Calculated properties

| formula | space group | system | theory | volume [Å³/atom] | measured |
|---|---|---|---|---|---|
| ordered In$_{0.5}$Al$_{0.5}$O | I$\bar{4}$2d | - | DFT-HSE06 | 15 | - |
| ThGeS | P-3m1 | no spin | r²SCAN+rVV10 | 26 | ThGeS (I4/mmm): volume = 22.18 Å³/atom (diffraction) |
| AlMgBO$_{4}$ | Pnma | - | DFT-r2SCAN | 9 | volume = 8.66 Å³/atom (diffraction) |
| K2NiF4-type strontium orthostannate | I4/mmm | - | DFT-r2SCAN | 15 | - |
| CdBaO$_{2}$ | Pnma | - | r²SCAN+rVV10 | 17 | volume = 16.86 Å³/atom (diffraction) |
| SnPt$_{4}$RhP | P4/mmm | - | DFT-r2SCAN | 16 | - |
| rock-salt zirconium carbide | Fm$\bar{3}$m | - | DFT-PBE | 13 | volume = 12.98 Å³/atom (298 K, diffraction) |
| AlNaK$_{4}$O$_{4}$ | I222 | - | DFT-r2SCAN | 17 | - |